First-principles data

Formula, Symmetry, System, expt., Functional, Computed smallest direct gap [eV]
Ta₂O₅, #65, -, "Ta2O5 (Amm2): band gap 4.0 eV (powder, diffuse reflectance)", DFT (r2SCAN), 3.278
C₄H₉NO₄S, #7, -, -, HSE06+D3, 5.732
SiBr4, I-43m, at 0.5 GPa, -, PBEsol+D3(BJ), 4.106
orthorhombic KCNS, -, "uniaxial ε_[100] = +3%, ε_⊥ = 0", -, DFT-LDA, 4.000